{"formula": "PbSn3O8", "sg": "Cmmm", "xc": "MACE-MPA-0 (machine-learned potential)", "lowest optical phonon at the zone centre (negative if imaginary) [cm⁻¹]": 84.77}
{"formula": "Sr3ZrTi2O9", "sg": "Cmmm", "case": "-1.5% biaxial strain in the (001) plane", "xc": "r2SCAN meta-GGA", "lattice constant a [Å]": 5.552, "lattice constant b [Å]": 16.66, "lattice constant c [Å]": 4.051, "density [g/cm³]": 5.263, "mean distance to the nearest neighbour [Å]": 2.097, "shortest distance from Ti to its first shell of neighbours [Å]": 1.906}
{"formula": "HgMgS2", "sg": "P3m1, no. 156", "xc": "PBE+D3(BJ)", "formation energy [eV/atom]": -0.83}
{"formula": "GaAl5As6", "sg": "Cm, no. 8", "case": "uniaxial strain ε = -1% along [100]", "xc": "DFT (PBE)", "volume [Å³/atom]": 23.5}
{"formula": "Ni3AuCu2Sn2", "sg": "Pm, no. 6", "case": "biaxially strained by +2.4% in the (001) plane", "xc": "DFT (PBE)", "density of states within about 0.2 eV of the Fermi level [states/eV per atom]": 0.537}
{"formula": "Pb4SSeTe2", "sg": "Pm, no. 6", "xc": "DFT-LDA", "volume [Å³/atom]": 30.9}
{"formula": "NaInS2", "sg": "I-42d, no. 122", "xc": "DFT (PBEsol)", "density [g/cm³]": 3.208, "mean distance to the nearest neighbour [Å]": 2.538, "lattice constant a [Å]": 6.476, "lattice constant c [Å]": 9.968, "mean distance from the In site to its 6 nearest neighbours [Å]": 3.003}
{"formula": "Sn3SiO8", "sg": "R-3, no. 148", "case": "uniaxial strain ε = +3% along [11-20]", "xc": "r2SCAN meta-GGA", "mean electron effective mass [m_e]": 0.20}
{"formula": "ScSn3N4", "sg": "Pm-3m", "xc": "DFT (PBE)", "bulk modulus [GPa]": 145}
{"formula": "Cr5B3", "sg": "I4/mcm, no. 140", "case": "uniaxial strain ε = -3.6% along [001]", "xc": "PET-OMAD-S (machine-learned potential)", "volume [Å³/atom]": 8.8, "experiment": "unstrained Cr5B3 (I4/mcm): volume = 9.18 Å³/atom (diffraction)"}
{"formula": "In3BP2As2", "sg": "R3m, no. 160", "xc": "GFN1-xTB (tight binding)", "remark": "without LO-TO splitting", "highest zone-center phonon frequency [cm-1]": 622}
{"formula": "gallium monophosphide", "sg": "R-3m, no. 166", "xc": "mBJ", "hole mass (harmonic mean over directions) [m_e]": 0.305, "experiment": "GaP (phase not stated): hole mass = 0.6 m_e (4 K)"}
{"formula": "Ca2ZrHfO6", "sg": "I4/m, no. 87", "xc": "DFT (PBE)", "density [g/cm³]": 5.550, "mean distance to the nearest neighbour [Å]": 2.161, "lattice constant a [Å]": 5.685, "lattice constant c [Å]": 8.254, "mean distance from the Hf site to its 6 nearest neighbours [Å]": 2.081}
{"formula": "BaSb2Te4", "case": "sheet", "xc": "DFT (PBEsol)", "ionization energy [eV]": 5.35}
{"formula": "Sr2HfSnO6", "sg": "I4/m", "case": "at 6 GPa", "xc": "r2SCAN meta-GGA", "remark": "doubtful", "hole mass (harmonic mean over directions) [m_e]": 2.059}
{"formula": "NbMo", "sg": "Pm-3m, no. 221", "xc": "DFT (PBEsol)", "density [g/cm³]": 9.649, "mean distance to the nearest neighbour [Å]": 2.764, "lattice constant a [Å]": 3.191, "mean distance from the Nb site to its 8 nearest neighbours [Å]": 2.764}
{"formula": "Fe2Au3", "sg": "I4/mmm, no. 139", "xc": "DFT (PBE)", "density [g/cm³]": 14.80, "mean distance to the nearest neighbour [Å]": 2.744, "lattice constant a [Å]": 2.825, "lattice constant c [Å]": 19.76, "mean distance from the Au site to its 12 nearest neighbours [Å]": 2.842}
{"formula": "calcium difluoride", "sg": "Fm-3m, no. 225", "case": "biaxially strained by +1.2% in the (001) plane", "xc": "HSE06@PBE", "calculated band gap [eV]": 9.35, "experiment": "unstrained CaF2 (fluorite, Fm-3m): band gap = 12.0 eV"}
{"formula": "Ga3PAs2", "sg": "P3m1, no. 156", "case": "uniaxial strain ε = -1% along [1-100]", "xc": "optB88-vdW", "hole mass (harmonic mean over directions) [m_e]": 0.143}
{"formula": "hexagonal diamond elemental tin", "sg": "P6_3/mmc, no. 194", "xc": "PBE+SOC", "calculated band gap [eV]": 0.00, "experiment": "Sn (α, Fd-3m): band gap = 0.0 eV (300 K)"}
{"formula": "LaYO3", "sg": "P3m1", "xc": "HSE06@PBE", "calculated smallest direct gap [eV]": 6.231}
{"formula": "TlInTe5", "sg": "C2, no. 5", "xc": "PBE+D3(BJ)", "volume [Å³/atom]": 34.4}
{"formula": "indium gallium zinc oxide", "sg": "R3m, no. 160", "xc": "PET-OMat-S (machine-learned potential)", "lowest optical phonon at the zone centre (negative if imaginary) [cm⁻¹]": 85.97}
{"formula": "IrPtSi2", "sg": "Pmc2_1, no. 26", "xc": "DFT (PBEsol)", "volume [Å³/atom]": 14.5}
{"formula": "matlockite-type BaFI", "xc": "DFT (PBEsol)", "mean electron effective mass [m_e]": 0.46}
{"formula": "LaLuAl2O6", "sg": "I-42m, no. 121", "xc": "DFT (PBEsol)", "remark": "without LO-TO splitting", "highest zone-center phonon frequency [cm-1]": 765}
{"formula": "WMoSe3Te", "case": "two-dimensional crystal, in-plane uniaxial ε = +0.75%, ⊥ shortest lattice translation", "xc": "r2SCAN meta-GGA", "hole mass (harmonic mean over directions) [m_e]": 0.551}
{"formula": "Fe2CoAu", "sg": "P4/mmm, no. 123", "xc": "SevenNet-l3i5 (machine-learned potential)", "remark": "doubtful: it relaxed to a cell whose proportions differ from the given one's by over 8%", "lowest optical phonon at the zone centre (negative if imaginary) [cm⁻¹]": 108.5}
{"formula": "CrPSe4", "case": "two-dimensional crystal, with the lattice vectors of CrPS4", "xc": "DFT (PBE)", "electron affinity [eV]": 4.76}
{"formula": "NiAu2O4", "sg": "I4_1/a, no. 88", "xc": "revPBE", "remark": "doubtful", "density of states within about 0.4 eV of the Fermi level [states/eV per atom]": 0.399}
{"formula": "Ti5CN4", "sg": "C2/m, no. 12", "case": "biaxially strained by -3% in the (001) plane", "xc": "DFT (PBEsol)", "lattice constant a [Å]": 9.612, "lattice constant b [Å]": 2.896, "lattice constant c [Å]": 7.390, "density [g/cm³]": 5.666, "mean distance to the nearest neighbour [Å]": 2.059, "shortest distance from Ti to its first shell of neighbours [Å]": 2.057}
{"formula": "Li3PS4", "sg": "I-42m", "case": "at 5 GPa", "xc": "DFT (PBEsol)", "remark": "without LO-TO splitting", "highest zone-center phonon frequency [cm-1]": 558}